| Compound | Space group | Theory | Result | experiment |
|---|---|---|---|---|
| cubic YNi4In | F-43m | AM05+U | mean density of states in a window of roughly ±0.2 eV centred on E_F 0.689 states/eV per atom | - |
| tetragonal BaAuCuGe2 | I-4m2 | r2SCAN meta-GGA | mean density of states in a window of roughly ±0.2 eV centred on E_F 0.357 states/eV per atom; Drude plasma energy ħω_p averaged over directions 5.146 eV; ω_p (basal plane) 4.814 eV; intraband plasma frequency ω_p (E ∥ c) 5.751 eV; directionally averaged resistivity–mean free path product 15.04 10⁻¹⁶ Ω m²; in-plane ρ_0 × λ (⊥ c) 16.33 10⁻¹⁶ Ω m² | - |
| tetragonal HfTiSi2O8 | I-4m2 | DFT (PBEsol) | shear sound speed (polycrystalline) 4.451 km s⁻¹; Debye temperature Θ_D from the average sound velocity 681.5 K | - |
| orthorhombic BaSrCa2Sn2 | Pmn21 | r2SCAN meta-GGA | atomic volume 36.6 Å3/atom | - |
| tetragonal Nb2TiNi | P4mm | MACE-MPA-0 (machine-learned potential) | lowest ω_opt(Γ) (< 0 if imaginary) 96.72 cm-1 | - |
| hexagonal Mg2ZnBN3 | P63/mmc | r2SCAN meta-GGA | m_e* 0.25 m₀ | - |
| trigonal zinc diarsenide | P-3m1 | optPBE-vdW | atomic volume 20.5 Å3/atom | ZnAs2 (P21/c): volume = 23.29 Å³/atom (diffraction) |
| tetragonal AgInGeSe4 | I-4 | HSE06 hybrid DFT | a 5.861 Å; lattice constant c 11.01 Å; crystal density 5.370 g/cm^3; mean NN distance 2.453 Å; shortest center-to-vertex distance in the Se coordination polyhedron 2.375 Å; maximum distance from Se to its first-shell neighbors 2.684 Å | - |